Computed values

orthorhombic TbTiTaN4 (Pnma)
functional: r2SCAN meta-GGA
volume: 12.3 Å³ per atom

LiAl3B6O12(OH)4 (R3m)
functional: r2SCAN meta-GGA
volume: 6.8 Å³ per atom

GeO2 (Pa-3)
functional: r2SCAN meta-GGA
volume: 8.6 Å³ per atom
measured: GeO2 (P42/mnm): volume 9.26 Å³/atom (diffraction)

monoclinic GaBN2 (P2_1)
functional: r2SCAN meta-GGA
volume: 9.9 Å³ per atom

monoclinic YSi5 (Pm)
functional: r2SCAN meta-GGA
volume: 20.5 Å³ per atom

monoclinic GeWO5 (Cc)
functional: r²SCAN+rVV10
volume: 12.9 Å³ per atom

orthorhombic NiAl3Ge3 (Pmm2)
functional: r2SCAN meta-GGA
volume: 18.1 Å³ per atom

monoclinic NaFeMoO5 (C2/c)
functional: r2SCAN meta-GGA
volume: 13.1 Å³ per atom

monoclinic CeVF6 (C2/m)
functional: r²SCAN+U
volume: 18.1 Å³ per atom

monoclinic FeScAlCrTe6 (Cm)
functional: r²SCAN+rVV10
volume: 29.2 Å³ per atom

CsCl-type HfNi
functional: r2SCAN meta-GGA
volume: 15.8 Å³ per atom

FeTaO4 (P21/c)
functional: r²SCAN+U+rVV10
volume: 11.9 Å³ per atom

hexagonal CaCo3Cu5 (P6/mmm)
functional: r2SCAN meta-GGA
volume: 13.9 Å³ per atom

hexagonal WSi2
functional: r2SCAN meta-GGA
volume: 13.3 Å³ per atom
measured: WSi2 (I4/mmm): volume 13.48 Å³/atom (diffraction)